Simulation summary

LiZrPtGa in #216
functional: LAK
electron effective mass: 1.70 electron masses

CaLiSn in #139, keeping the CaLiBi lattice
functional: HSE06
calculated band gap: 0.0 eV

YScAl2N4 in #12
functional: LMBJ
hole mass (harmonic mean over directions): 0.549 m_e

TiAl in #221, keeping the FeAl lattice
functional: GW (G0W0@PBEsol)
calculated band gap: 0.0 eV
lab value: unstrained TiAl (P4/mmm): band gap = 0 eV (metallic, no gap)

fcc Ir, -2.25% uniaxial strain parallel to [111]
functional: PET-OMAD-S (machine-learned potential)
volume: 14 Å³ per atom
lab value: unstrained Ir (Fm-3m): volume = 14.15 Å³/atom (diffraction)

Sc2S2Te in #164
functional: PET-OMat-S (machine-learned potential)
volume: 23 Å³ per atom

TlGe2Sb in #122
functional: SevenNet-l3i5 (machine-learned potential)
remark: without LO-TO splitting
highest zone-center phonon: 178 cm⁻¹

Li2InYSe4 in #10
functional: r2SCAN+D3(BJ)
hole mass (harmonic mean over directions): 0.578 m_e

Fr3HBrCl in #12
functional: PBE0+SOC
energy of mixing from Fr3HCl2 and Fr3HBr2 in the P-3m1 structure: 2.654 meV/atom

WSSe in #160, biaxially strained by +1.5% in the (0001) plane
functional: B3LYP
calculated band gap: 1.7 eV
lab value: WSSe (R3m): optical gap = 1.84 eV (film, 1 layer, photoluminescence band centre)

BaLa2HfO6 in #146
functional: HSE06+BSE
remark: doubtful
binding energy of the lowest direct exciton: 0.606 eV
refractive index at 589 nm with excitons: 2.114

RbRhS2 in #166
functional: BLYP
electron effective mass: 0.38 electron masses